First-principles data

At the r²SCAN+rVV10 level, Cs3 Np1 Pu3 Te8 (R-3m) shows a mean Bader basin volume (Cs) of 40.6 Å³, a mean Bader basin volume (Np) of 22.7 Å³, a mean Bader basin volume (Pu) of 23.5 Å³ and a mean Bader basin volume (Te) of 49.2 Å³.
At the r²SCAN+rVV10 level, K3 Po2 Tl1 (Ibam) shows an energy above hull of 30 meV/atom, a cohesive energy of 2.51 eV/atom, a density of 4.95 g/cm³ and a formation energy with spin-orbit coupling of -0.777 eV/atom.
At the r2SCAN meta-GGA level, Al3 Pd2 Rh1 (P4/mmm) shows a mean interband ε2 from 800 to 2500 nm of 26.
According to r2SCAN meta-GGA, Ge1 Sc1 Ta1 (P4/nmm) has a reflectance (450 nm) of 49 %, a reflectance (550 nm) of 50 %, a reflectance (633 nm) of 52 % and a reflectance (650 nm) of 53 %.
According to r2SCAN meta-GGA, Ba8 Pd3 Pt2 (C2/m) has a plasma frequency of 2.15 eV, a rms Fermi velocity of 3.91 ×10⁵ m/s, a resistivity times mean free path of 44.3 ×10⁻¹⁶ Ω m², a lowest plasma frequency of 1.77 eV, a highest plasma frequency of 2.32 eV and a resistivity times mean free path along best axis of 38.4 ×10⁻¹⁶ Ω m².
At the r²SCAN+U level, Li1 Mo2 Np1 O8 (C2) shows an energy of formation of -2.42 eV/atom.
According to r²SCAN+rVV10, C13H9Cu2N3O4 (Pc) has a mean Bader charge (Cu) of 0.72 e, a mean Bader charge (C) of 0.47 e, a mean Bader charge (O) of -1.25 e, a mean Bader charge (N) of -1.38 e and a mean Bader charge (H) of 0.17 e.
According to r2SCAN meta-GGA, F6 Ge1 Na1 Tl1 (P312) has a field gradient Vzz (Ge) of 0.41 ×10²¹ V/m², a field gradient's asymmetry (Ge) of 0.00, a quadrupole coupling size (Ge) of 1.95 MHz, a highest NQR line (Ge) of 0.325 MHz, a field gradient Vzz (F) of 13.4 ×10²¹ V/m² and a field gradient's asymmetry (F) of 0.10.
According to r2SCAN meta-GGA, Ca3 Mg1 Sn12 (P4/mmm) has a colour CIELAB (L*) of 94, a colour CIELAB (a*) of -1, a colour CIELAB (b*) of 3 and a colour CIELAB (C*) of 4.
According to HSE06 hybrid DFT, Ag2 H1 Na3 O14 P4 (P-1) has a computed least direct gap of 2.42 eV.
At the r2SCAN meta-GGA level, Au5 Co1 (P4/mmm) shows a shear modulus of 23.7 GPa, a Young's modulus of 67.6 GPa, a Poisson ratio of 0.43, a density of 17.4 g/cm³, a hydrostatic bulk modulus of 151 GPa and a universal anisotropy index of 1.0.
At the r2SCAN meta-GGA level, Au3 Pd4 Ta1 (C2/m) shows an energy of formation of -0.28 eV/atom.
At the r²SCAN+rVV10 level, Br6 Na1 Rb1 Sr2 (R3) shows a hole mass (in the ab plane) of 7.4 m_e and a hole mass (along c) of 7.4 m_e.
According to r2SCAN meta-GGA, Al1 Ce2 Ru1 (P6_3cm) has a net moment of 0.22 μB/atom.
According to r²SCAN+U, Mg1 Ni1 O4 Pb1 (Imma) has a Neel temperature of 17 K, a mean field temperature of 27 K, a Curie Weiss temperature of -4.1 K, a magnon bandwidth of 13 meV, a fastest magnon speed of 2.6 km/s and a slowest magnon speed of 1.5 km/s.
At the r2SCAN meta-GGA level, SrPdInGa (R3m) shows a colour CIELAB (L*) of 79, a colour CIELAB (a*) of -8, a colour CIELAB (b*) of 22 and a colour CIELAB (C*) of 23.
At the r2SCAN meta-GGA level, Sr6PdAg2 (P21/c) shows a mean Bader basin volume (Sr) of 31.0 Å³, a mean Bader basin volume (Pd) of 47.3 Å³ and a mean Bader basin volume (Ag) of 60.0 Å³.
According to r2SCAN meta-GGA, O3 Pd2 (Cmmm) has an elastic constant (C44) of 15.4 GPa, an elastic constant (C55) of 45.5 GPa and an elastic constant (C66) of 62.6 GPa.
According to HSE06 hybrid DFT, I6 Nb1 Sn1 (C2/m) has a sizes of the largest moments within atomic spheres (Nb) of 0.83 μB.
According to r²SCAN+rVV10 shifted to the HSE06 gap, C20H40CoN4O12 (P-1) has a refractive index at 589 nm (at 17° from b) of 1.55, a refractive index at 589 nm (at 23° from a) of 1.58 and a refractive index at 589 nm (at 31° from c) of 1.71.
At the r²SCAN+rVV10 level, Ag1 Se5 Sr2 Zr1 (Cmc2_1) shows an electrons per atom (filled shells, Ag 4d) of 9.7, a band centre from the Fermi level (filled shells, Ag 4d) of -4.13 eV, an electrons per atom (filled shells, Zr 4d) of 2.6, an electrons per atom (filled shells, Se 4p) of 4.9 and a band centre from the Fermi level (filled shells, Se 4p) of -2.26 eV.
According to r²SCAN+U, B2 Fe1 O4 (P-1) has an electron density of states mass of 36 m_e, an effective density of conduction states at 300 K of 5.4e+21 per cm³, a distance to the next conduction band of its spin of 0.00 eV, a hole mass of 21 m_e, a hole density of states mass of 17 m_e and an effective density of valence states at 300 K of 1.7e+21 per cm³.
According to r²SCAN+rVV10, AuGe2Se2 (C2/m) has a band centre from the Fermi level (filled shells, Se 4p) of -3.04 eV.
According to r²SCAN+rVV10, K2Ta3Cl9 (C2/m) has a volume of 24.7 Å³/atom. In the lab, it shows a volume of 25.31 Å³/atom (293 K, diffraction).
According to r2SCAN meta-GGA, Au1 Nb2 (P4/nmm) has a states at the Fermi level per eV per atom of its element (Nb 4d) of 0.89 and a states at the Fermi level per eV per atom of its element (Au 5d) of 0.10.
At the r2SCAN meta-GGA level, Au3 Sr2 (Immm) shows a width of hyperbolic range of 0.00 eV and a mean interband ε2 from 800 to 2500 nm of 23.
According to r²SCAN+rVV10, Br6 Ta1 Te2 (P-1) has a computed least direct gap of 1.01 eV and a computed band gap with spin-orbit coupling of 1.01 eV.
At the r²SCAN+rVV10 level, Br1 Gd1 H2 O2 (P2_1/m) shows a volume of 12.7 Å³/atom.
According to r²SCAN+U+rVV10, Br6 Cs2 Fe1 Hg1 (I4/mmm) has a mean electron mass of 0.63 m_e.
At the r²SCAN+rVV10 level, HfBi4 (P4/mcc) shows a states at Fermi level with spin-orbit coupling of 0.61 per eV per atom.
According to r²SCAN+U, Cr1 O4 Zr1 (P1) has an elastic constant (C45) of 0.3 GPa, an elastic constant (C46) of -0.1 GPa and an elastic constant (C56) of -1.0 GPa.
At the r²SCAN+U level, Mn3 O10 Si3 (C2/c) shows an elastic constant (C11) of 149 GPa, an elastic constant (C12) of 40.2 GPa, an elastic constant (C13) of 62.7 GPa, an elastic constant (C22) of 148 GPa, an elastic constant (C23) of 60.0 GPa and an elastic constant (C33) of 211 GPa.